Simulation summary

| formula | symmetry | system | functional | remark | mean atomic volume [Å³/atom] | measured |
|---|---|---|---|---|---|---|
| elemental silicon | C2/m | +1.2% biaxial strain in the (010) plane | PET-MAD-S 1.6 (machine-learned potential) | - | 21.4 | unstrained Si (Fd-3m): volume 20.02 Å³/atom (diffraction) |
| Ca3Cu7MgZn | R3m | - | PBEsol | - | 16.5 | - |
| AuVF6 | R-3 | +1% uniaxial strain along [0001] | HSE06 | - | 16.2 | - |
| Fe3In4 | C2/m | at 16 GPa | PET-OMat-S (machine-learned potential) | - | 16.3 | - |
| CsRbPtH4 | I-4m2 | - | r2SCAN+rVV10 | - | 21.9 | - |
| Sb2O2Se | Immm | - | PBEsol | - | 20.5 | - |
| Hf2Pt3Si4 | P-3m1 | - | PBEsol | - | 17.7 | - |
| BeCuGaSe3 | Cm | Cm order with 57% unlike pairs | r2SCAN | - | 20.3 | - |
| CaLaGa4 | F-43m | - | r2SCAN+SOC | - | 21.0 | - |
| Mn6SiGeC2 | I-42m | +3% biaxial strain in the (001) plane | PBEsol | doubtful | 10.9 | - |
| AuCu2GaS4 | Fmm2 | - | PBEsol | - | 18.7 | - |
| Ni8Bi2P | Immm | - | PET-OMat-S (machine-learned potential) | - | 13.8 | - |
| NiPt3Si8 | Pm-3m | +2.4% biaxial strain in the (110) plane | LAK | - | 15.7 | - |
| PtCu8 | I4/mmm | - | r2SCAN | - | 12.0 | - |
| Cu2CdGeSe3Te | Cm | - | PET-MAD-S 1.6 (machine-learned potential) | - | 24.5 | - |
| SiH8 | I-4m2 | at 2 GPa | HSE06+D3 | - | 8.9 | - |
| BaSr2O3 | Immm | Imm2 order | r2SCAN+D4 | - | 18.4 | - |
| dicobalt boride | I4/mcm | +2.4% biaxial strain in the (001) plane | PET-OMat-S (machine-learned potential) | - | 8.9 | unstrained Co2B (I4/mcm): volume 8.85 Å³/atom (diffraction) |
| Nb3SnC | Cmcm | +1% biaxial strain in the (100) plane | PET-OMat-S (machine-learned potential) | - | 16.7 | - |
| dibismuth triselenide | Pccn | - | PBEsol | - | 30.6 | Bi2Se3 (R-3m): volume 28.38 Å³/atom (diffraction) |
| C6N6O3 | P21 | at 4 GPa | r2SCAN+D3(BJ) | - | 10.7 | - |
| SrPbSnO4 | Cmcm | - | MACE-MPA-0 (machine-learned potential) | - | 15.5 | - |
| CoRhAl | F-43m | - | r2SCAN | - | 15.8 | - |
| Cd2Mg4Se3S3 | P1 | - | r2SCAN | - | 25.2 | - |